crystal & symmetry & case & theory & remark & result & measured \\
\hline
SiGe & R-3m & +1% uniaxial strain along [11-20] & PET-OMat-S (machine-learned potential) & - & energy relative to the unstrained cell 0.856 meV/atom; uniaxial stress, positive in tension 1.292 GPa & - \\
VGe₃ & Pm-3n, #223 & - & GGA-PBE & - & net moment 0.41 μB per atom & - \\
Ba₃S₂Se & P-6m2, #187 & - & PET-MAD-S 1.6 (machine-learned potential) & - & volume 34.1 Å³ per atom & - \\
BePr3PSe4 & P-43m & - & GGA-PBEsol & - & net moment 0.67 μB per atom & - \\
CsBa2PCl2 & P-6m2 & - & GGA-PBE & - & lattice constant a 4.581 Å; lattice constant c 12.59 Å; density 3.696 g/cm³; mean distance to the nearest neighbour 3.334 Å & - \\
ZrTaSi4 & F222 & - & GGA-PBEsol & - & density 7.011 g/cm³; mean distance to the nearest neighbour 2.590 Å; lattice constant a 4.925 Å; lattice constant b 8.434 Å; lattice constant c 8.771 Å; mean distance from the Ta site to its 10 nearest neighbours 2.754 Å & - \\
CuPt & Cmmm, #65 & in the NiCu lattice & LDA & - & calculated band gap 0.00 eV & - \\
alpha-magnesium chloride & - & under biaxial strain of -1.2% in the (0001) plane & HSE06@PBE & - & calculated band gap 7.14 eV & unstrained MgCl2 (R-3m): band gap = 9.2 eV \\
magnesium bromide (MgBr₂) & R-3m, #166 & in the MgCl₂ lattice & LDA & - & bulk modulus 73 GPa & - \\
InNaCs₂F₆ double perovskite & - & - & HSE06@PBE & - & calculated smallest direct gap 7.481 eV & - \\
ordered Si₀.₂₅Ge₀.₇₅O₂ & Immm, #71 & 3 GPa & GGA-PBEsol & - & hole mass (harmonic mean over directions) 1.230 m_e & - \\
VTiC₂ & R-3m, #166 & sheared by +3.38% between the [1-100] and [0001] axes & GFN1-xTB (tight binding) & - & energy relative to the unstrained cell 4.121 meV/atom; shear stress 4.377 GPa & - \\
CoRuMoNb & Pmmm, #47 & - & GGA-PBEsol & without LO-TO splitting & top optical phonon 267 cm⁻¹ & - \\
ordered Hg₀.₁₂₅Zn₀.₈₇₅Se₀.₁₂₅Te₀.₈₇₅ & Pm, #6 & uniaxial strain ε = +1% along [001] & r²SCAN & - & volume 28.8 Å³ per atom & - \\
TiSeTe & - & sheet & GGA-PBEsol & - & density of states within about 0.2 eV of the Fermi level 0.493 states/eV per atom; mean in-plane Young's modulus of the sheet 50.71 N/m & - \\
Ti₂SrPbO₆ & Fm-3m, #225 & - & SevenNet-0 (machine-learned potential) & - & shear modulus (Hill average) 91.59 GPa; Young's modulus (Hill average) 232.1 GPa; elastic constant C11 286.1 GPa; elastic constant C12 106.0 GPa; elastic constant C44 92.65 GPa; Poisson's ratio (Hill average) 0.267 & - \\
HfTiSi2 & P21/m & +2.4% biaxial strain in the (001) plane & LDA & - & density of states within about 0.2 eV of the Fermi level 0.298 states/eV per atom & - \\
ordered Ge₀.₅Si₀.₅O₂ & Cmmm, #65 & uniaxial strain ε = +1% along [001] & rigid-ion Morse (force field) & - & energy relative to the unstrained cell 1.124 meV/atom; uniaxial stress, positive in tension 4.017 GPa & - \\
MgAl2H8 & P-3m1 & - & LDA & - & energy of formation -0.09 eV per atom & formation enthalpy = -70.6 kJ/mol (at 298.15 K) \\
CaF2 & Fm-3m & - & PET-MAD-S 1.6+D3(BJ) (machine-learned potential) & - & volume 13.4 Å³ per atom & volume = 13.59 Å³/atom (diffraction) \\
CdK₂SiSe₄ & I-4, #82 & - & LAK & - & mean electron mass 0.30 electron masses & - \\
TaP & I41md & - & GGA-PBEsol & - & bulk modulus 220 GPa & bulk modulus = 225 GPa (synchrotron XRD in a diamond anvil cell) \\
CdMg4O5 & I-4m2 & - & BLYP & - & calculated band gap 2.01 eV & - \\
HfSiC₂ & P6₃mc, #186 & - & GGA-PBE & - & hole mass (harmonic mean over directions) 1.311 m_e & - \\
lithium hexafluoromanganate(IV) (Li₂MnF₆) & P-31c, #163 & uniaxial strain ε = +1.5% along [0001] & PBEsol+U & - & largest spin moment on one atom 2.857 μB & - \\
Ga2SeS & R3m & - & PET-OMAD-S+D3(BJ) (machine-learned potential) & - & lowest optical phonon at the zone centre (negative if imaginary) 56.30 cm⁻¹ & - \\
ScSbSe3 & - & sheet & WC & - & mean electron mass 0.19 electron masses & - \\
H₂CdO₂ & P-3m1, #164 & - & SevenNet-0+D3(BJ) (machine-learned potential) & - & energy of formation -1.11 eV per atom & formation enthalpy = -560.7 kJ/mol, or -1.162 eV/atom (hexagonal, 298 K) \\
Al2B3N5 & R3m & -1.5% uniaxial strain along [0001] & GGA-PBEsol & - & volume 7.6 Å³ per atom & - \\
zirconium monosilicide (ZrSi) & Pnma, #62 & in the IrSi lattice & GGA-PBE & - & density of states within about 0.4 eV of the Fermi level 0.755 states/eV per atom & - \\
ordered Si₀.₅Ge₀.₅C₇ & Imm2, #44 & under biaxial strain of +3% in the (001) plane & GGA-PBE & - & mean in-plane stress, positive in tension 20.37 GPa & - \\
Zn₃BeS₄ & P3m1, #156 & - & SCAN & - & calculated smallest direct gap 3.150 eV & - \\